At the rev-vdW-DF2 level, orthorhombic InBN2 (Cmm2, No. 35) shows a ΔEf of 0.03 eV atom⁻¹.
According to PBEsol, Ag3Li3Ga2 (P-6m2) has a ΔEf of -0.19 eV atom⁻¹.
At the SevenNet-l3i5 (machine-learned potential) level, half-Heusler YbPdBi shows a ΔEf of -0.80 eV atom⁻¹.
At the PBE level, cubic potassium cadmium trichloride (Pm-3m, No. 221) shows a ΔEf of -1.43 eV atom⁻¹. In experiments on KCdCl3 (Pnma), the formation enthalpy is -844.7 kJ/mol (298 K, quoted from Glushko's handbook).
According to PBEsol, tetragonal intermetallic MoSn2 (I4/mmm, No. 139) has a ΔEf of 0.04 eV atom⁻¹.
According to PBE, tetragonal HfZrVGeO8 (I-4, No. 82) (remark: doubtful: it includes the strain energy of another functional's geometry) has a ΔEf of -2.70 eV atom⁻¹.
According to optB88-vdW, hexagonal germanium monosulfide (P6_3/mmc, No. 194) (remark: doubtful: it includes the strain energy of another functional's geometry) has a ΔEf of -0.29 eV atom⁻¹. When GeS (orthorhombic, Pnma) is measured, the formation enthalpy is -69 kJ/mol.
According to PBE+U, trigonal Rb2V2Sb2O7 (P-3m1, No. 164) has a ΔEf of -2.09 eV atom⁻¹.
At the PBE level, orthorhombic In2Al2AsSb3 (Pmm2, No. 25) (remark: doubtful: it includes the strain energy of another functional's geometry) shows a ΔEf of -0.16 eV atom⁻¹.
At the RPBE level, 19H-silicon carbide (P3m1, No. 156) (remark: doubtful: it includes the strain energy of another functional's geometry) shows a ΔEf of -0.22 eV atom⁻¹. In the lab, SiC (3C, F-43m) shows a formation enthalpy of -62.7 kJ/mol (298 K).
At the PBE level, CdZnSeTe (P3m1) shows a ΔEf of -0.49 eV atom⁻¹.
At the PET-OMat-S (machine-learned potential) level, hexagonal intermetallic AuCu4In3 (P-6m2, No. 187) shows a ΔEf of 0.17 eV atom⁻¹.
At the PBEsol level, Lu3ZrTe4 (Pm-3m) shows a ΔEf of -0.96 eV atom⁻¹.
At the PET-OMat-S (machine-learned potential) level, monoclinic Ni4GeSi (C2/m, No. 12) (remark: doubtful) shows a ΔEf of -0.28 eV atom⁻¹.
At the LAK level, Hf2W2CN3 (P-6m2) (remark: doubtful: it includes the strain energy of another functional's geometry) shows a ΔEf of -0.63 eV atom⁻¹.
According to PBEsol, rhombohedral silver indium telluride (R3m, No. 160) has a ΔEf of -0.17 eV atom⁻¹. When AgInTe2 (I-42d) is measured, the formation enthalpy is -115.1 kJ/mol (powder, 298 K, solid-state EMF at 420-489 K).
At the PBE level, monoclinic Ge5SiN8 (Pm, No. 6) shows a ΔEf of -0.17 eV atom⁻¹.
According to PBE, hexagonal intermetallic Li2AuAgSn2 (P-6m2, No. 187) (remark: doubtful: it includes the strain energy of another functional's geometry) has a ΔEf of -0.26 eV atom⁻¹.
At the r²SCAN level, NbWCo6 (P-6m2) (spins ferromagnetic) (remark: doubtful: it includes the strain energy of another functional's geometry) shows a ΔEf of 0.03 eV atom⁻¹.
At the PET-OMat-S (machine-learned potential) level, rhombohedral AgInTcCl6 (silver indium technetium chloride) (R3, No. 146) (remark: doubtful: it includes the strain energy of another functional's geometry) shows a ΔEf of -0.88 eV atom⁻¹.
According to PBEsol, Rb2LiVS4 (Fddd) has a ΔEf of -1.19 eV atom⁻¹.
At the LDA level, rhombohedral BVCSi (R3m, No. 160) shows a ΔEf of -0.03 eV atom⁻¹.
According to r²SCAN, KYNiO3 (Imm2) (remark: doubtful: it includes the strain energy of another functional's geometry) has a ΔEf of -2.18 eV atom⁻¹.
At the PBE level, tetragonal divanadium nitride (P4_2/mnm, No. 136) shows a ΔEf of -0.91 eV atom⁻¹. When V2N (P-31m) is measured, the formation enthalpy is -264.5 kJ/mol (298 K).
At the MACE-MPA-0 (machine-learned potential) level, trigonal NbCrCN (P3m1, No. 156) shows a ΔEf of -0.36 eV atom⁻¹.
At the LDA level, trigonal TaWMo2Se8 (tantalum tungsten molybdenum selenide) (P3m1, No. 156) (remark: doubtful: it includes the strain energy of another functional's geometry) shows a ΔEf of -0.70 eV atom⁻¹.
At the PBE level, inverse perovskite La3InN shows a ΔEf of -0.88 eV atom⁻¹.
According to LDA, trigonal Ga5InSb6 (gallium indium antimonide) (P3m1, No. 156) (remark: doubtful: it includes the strain energy of another functional's geometry) has a ΔEf of -0.11 eV atom⁻¹.
At the r²SCAN level, trigonal B2NP (P3m1, No. 156) shows a ΔEf of -0.32 eV atom⁻¹.
At the PBEsol level, hexagonal intermetallic MgCo6Ga6 (P6/mmm, No. 191) shows a ΔEf of -0.21 eV atom⁻¹.
At the PBEsol level, trigonal HfZrTiO6 (hafnium zirconium titanium oxide) (P3m1, No. 156) (remark: doubtful: it includes the strain energy of another functional's geometry) shows a ΔEf of -3.30 eV atom⁻¹.
According to PET-OMAD-S (machine-learned potential), orthorhombic Sn3Se2Te (Immm, No. 71) has a ΔEf of -0.38 eV atom⁻¹.